Computed values

DFT-PBEsol gives TaNb2N3 [P-6m2] (biaxially strained by +2.25% in the (0001) plane, cell otherwise fixed) an average DOS within approximately ±0.2 eV of the Fermi level of 0.102 states/eV per atom, an energy relative to the unstrained structure of 26.55 meV/atom and a direction-averaged in-plane stress σip (positive for tension) of 17.11 GPa.

DFT-PBE gives Mn3Co2Ni [P4/mmm] an average DOS within approximately ±0.2 eV of the Fermi level of 0.785 states/eV per atom, a spin polarisation near the Fermi level of 60.78 % and a largest on-site spin moment of 3.276 μB.

DFT-PBEsol predicts that GeSi4C5 [Cm] (+3% equibiaxial strain in (100)) has an average DOS within approximately ±0.2 eV of the Fermi level of 0.119 states/eV per atom, an energy relative to the unstrained structure of 12.09 meV/atom and a direction-averaged in-plane stress σip (positive for tension) of 6.006 GPa.

RPBE gives B2 CdAu [Pm-3m] an average DOS within approximately ±0.2 eV of the Fermi level of 0.265 states/eV per atom.

MS2 predicts that Sn2SSe3 [P3m1] has an average DOS within approximately ±0.2 eV of the Fermi level of 0.358 states/eV per atom.

DFT-PBE predicts that Ga3NPAs [P3m1] has an average DOS within approximately ±0.2 eV of the Fermi level of 0.081 states/eV per atom.

DFT-PBE predicts that L12 Pt3Zn has an average DOS within approximately ±0.2 eV of the Fermi level of 0.976 states/eV per atom.

DFT-PBE predicts that Hf3Ti2CN4 [R3m] has an average DOS within approximately ±0.2 eV of the Fermi level of 0.338 states/eV per atom.

DFT-PBE predicts that SnSiGe2 [R-3m] (+0.75% biaxial strain in the (0001) plane) has an average DOS within approximately ±0.2 eV of the Fermi level of 0.181 states/eV per atom, an energy relative to the unstrained structure of 0.908 meV/atom and a direction-averaged in-plane stress σip (positive for tension) of 0.766 GPa.

DFT-PBE predicts that TaMoN2 [P-6m2] has an average DOS within approximately ±0.2 eV of the Fermi level of 0.447 states/eV per atom and an average Fermi velocity of 4.833 10⁵ m/s.

revPBE gives Mg2CdPb [Pmm2] (remark: doubtful: the k-mesh, or the interpolation on it, may be too coarse) an average DOS within approximately ±0.2 eV of the Fermi level of 0.352 states/eV per atom and an average Fermi velocity of 9.640 10⁵ m/s.

DFT (r2SCAN) gives MnCo3 [P-6m2] an average DOS within approximately ±0.2 eV of the Fermi level of 0.863 states/eV per atom, an average Fermi velocity of 2.698 10⁵ m/s, a spin polarisation near the Fermi level of -65.31 % and a largest on-site spin moment of 3.368 μB. Experiment gives Co0.75Mn0.25 (alloy, Fm-3m) an ordered moment of 0.6 μB (for Co, average moment).

RPBE predicts that Pd3AuBiSn [P3m1] has an average DOS within approximately ±0.2 eV of the Fermi level of 0.511 states/eV per atom.

DFT (r2SCAN) gives NbMoPt2 [Pm] an average DOS within approximately ±0.2 eV of the Fermi level of 0.832 states/eV per atom.

DFT (LDA) gives TaSnS3Se [P3m1] (on the lattice of VSnS3Se) an average DOS within approximately ±0.2 eV of the Fermi level of 0.353 states/eV per atom.

DFT-PBEsol gives rock-salt InN [Fm-3m] (+0.8% uniaxial strain along [001]) (remark: doubtful) an average DOS within approximately ±0.2 eV of the Fermi level of 0.024 states/eV per atom.

DFT-PBE predicts that FeCo2Si [Fm-3m] (remark: doubtful) has an average DOS within approximately ±0.2 eV of the Fermi level of 0.783 states/eV per atom and a spin polarisation near the Fermi level of -52.65 %.

DFT-PBE predicts that Ta3TiB4 [Pm-3m] (on the lattice of Ta3TiC4) has an average DOS within approximately ±0.2 eV of the Fermi level of 0.217 states/eV per atom.

LAK predicts that Pd5PbSn [R3m] has an average DOS within approximately ±0.2 eV of the Fermi level of 0.495 states/eV per atom.

DFT-PBE predicts that CoPtCu [I4mm] (lattice parameters set to CoNiCu values) has an average DOS within approximately ±0.2 eV of the Fermi level of 0.829 states/eV per atom, an average Fermi velocity of 3.811 10⁵ m/s, a spin polarisation near the Fermi level of -54.36 %, a largest on-site spin moment of 1.548 μB, a direction-averaged Drude plasma frequency of 6.535 eV and an in-plane Drude plasma frequency of 6.859 eV.

DFT (r2SCAN) predicts that MnFeCo2 [P4mm] (uniaxial strain ε = -0.5% along [100]) has an average DOS within approximately ±0.2 eV of the Fermi level of 0.759 states/eV per atom, an average Fermi velocity of 3.206 10⁵ m/s, a spin polarisation near the Fermi level of -28.26 % and a largest on-site spin moment of 2.924 μB.

DFT (r2SCAN) predicts that Ta2NbC3 [P-6] has an average DOS within approximately ±0.2 eV of the Fermi level of 0.565 states/eV per atom.

optB88-vdW gives Zr2TiPtSi4 [Pm] (-1% equibiaxial strain in (001)) (remark: doubtful: the average over energy may be far from the value at the Fermi level itself, and can even change the other way) an average DOS within approximately ±0.2 eV of the Fermi level of 0.463 states/eV per atom.

DFT (LDA) gives Ca3Ga [Fm-3m] an average DOS within approximately ±0.2 eV of the Fermi level of 0.728 states/eV per atom and an average Fermi velocity of 3.865 10⁵ m/s.

DFT (LDA) gives Ag3Al [Pmmn] an average DOS within approximately ±0.2 eV of the Fermi level of 0.305 states/eV per atom.

DFT-PBEsol gives TiCrP [P-62m] (pressurized to 20 GPa) an average DOS within approximately ±0.2 eV of the Fermi level of 0.463 states/eV per atom.

DFT-PBE gives ZrTaGe2 [Pmm2] an average DOS within approximately ±0.2 eV of the Fermi level of 0.473 states/eV per atom.

WC predicts that TaWC2 [Pmm2] has an average DOS within approximately ±0.2 eV of the Fermi level of 0.627 states/eV per atom and an average Fermi velocity of 3.642 10⁵ m/s.

DFT-PBEsol predicts that Cs4Ge3S3 [Fmm2] (remark: doubtful) has an average DOS within approximately ±0.2 eV of the Fermi level of 0.269 states/eV per atom.

rSCAN predicts that PdNiSi2 [Pmn2_1] has an average DOS within approximately ±0.2 eV of the Fermi level of 0.235 states/eV per atom.

DFT (LDA) predicts that MoCrC2Se2 [P2/m] has an average DOS within approximately ±0.2 eV of the Fermi level of 0.490 states/eV per atom.

LDA (VWN) predicts that Hf4C3N [Cmmm] (uniaxial strain ε = +3% along [100]) has an average DOS within approximately ±0.2 eV of the Fermi level of 0.175 states/eV per atom.